First-principles data

Task: estimate the PBEsol result for BaCdF₄ in R3̄m, no. 166.
Answer: unit cell dimension a 4.130 Å, c-axis lattice parameter 19.73 Å, crystallographic density Dx 5.568 g/cm³ and mean nearest-neighbor separation 2.388 Å

Q: What does r2SCAN+D3(BJ) give for InGaSeTe in P-3m1?
A: The V/N is 29.9 Å³/atom.

Q: What does Stillinger-Weber (force field) give for Cd₅S₂Se₂Te in I4̄m2, no. 119 (remark: without LO-TO splitting)?
A: The maximum zone-center phonon frequency (no LO-TO splitting) is 373 1/cm.

Q: What does r2SCAN give for LiAgF₄ in P2₁/c, no. 14 (remark: doubtful)?
A: The effective mass of electrons is 3.64 m0.

Q: What does PBEsol give for Ba2NbPbO6 in P4/mmm (at 2.5 GPa)?
A: The unit cell dimension a is 4.196 Å, the c-axis lattice parameter is 8.526 Å, the crystallographic density Dx is 7.421 g/cm³, the mean nearest-neighbor separation is 2.219 Å and the mean distance d_avg of the 6 nearest atoms from the Nb site is 2.037 Å.

Task: estimate the PET-OMat-S (machine-learned potential) result for LiCo₃Fe₃Ge₄ in R3m, no. 160 (ε_biax = -0.5% in the (112̄0) plane).
Answer: V/N 12.5 Å³/atom

Q: What does PBE give for Si₂P₂O in Cmc2₁, no. 36?
A: The unit cell dimension a is 10.11 Å, the length of lattice vector b is 6.367 Å, the c-axis lattice parameter is 5.912 Å, the crystallographic density Dx is 2.342 g/cm³, the mean nearest-neighbor separation is 1.904 Å and the minimum first-shell coordination distance d_min of O is 1.684 Å.

Q: What does PBE give for GaAl₅N₄As₂ in P3m1, no. 156 (ε_biax = -1.5% in the (0001) plane)?
A: The DOS near EF (about ±0.4 eV) is 0.157 states/eV per atom, the E_strain is 4.987 meV/atom and the average in-plane stress (σxx + σyy)/2 (tensile > 0) is -3.610 GPa.

Q: What does PBEsol give for InGa2PBi2 in I-4m2 (on the lattice of InGa2PSb2)?
A: The mean nearest-neighbor separation is 2.559 Å and the mean distance d_avg of the 4 nearest atoms from the Bi site is 2.715 Å.

Task: estimate the HSE06 result for AlBN₂ in P4̄m2, no. 115 (+1.2% [100]/[001] shear strain).
Answer: theoretical min. direct gap 4.397 eV

Q: What does PBEsol give for alpha-PbO2-type germanium(IV) oxide in Pbcn, no. 60?
A: The theoretical band gap is 1.90 eV.
In experiments on GeO2 (rutile, P42/mnm), the band gap is 4.68 eV (10 K, optical absorption).

Task: estimate the SevenNet-l3i5 (machine-learned potential) result for CrTaNbC₃ in I4mm, no. 107.
Answer: min. optical phonon freq. at Γ (imag. as negative) 88.62 1/cm